DFT results

We ran GLLB-SC on Ca₄AsI₅ [#139] and found that its calculated Eg^dir is 3.891 eV.
We ran HSE06 on Sn₅ZnO₆ [#8] and found that its calculated Eg^dir is 1.555 eV.
In the lab, WMoS2Se2 (alloy, P63/mmc) shows an optical gap of 1.74 eV (nanostructure, UV-Vis absorbance). When WMoS₂Se₂ [#6] ((001) in-plane biaxial strain of -1.5%) is calculated with PBE0@PBE, the calculated Eg^dir is 2.331 eV.
We ran LDA+SOC on a 2D slab of PdTe₂ (biaxially strained in plane by +2%) and found that its calculated Eg^dir is 1.179 eV.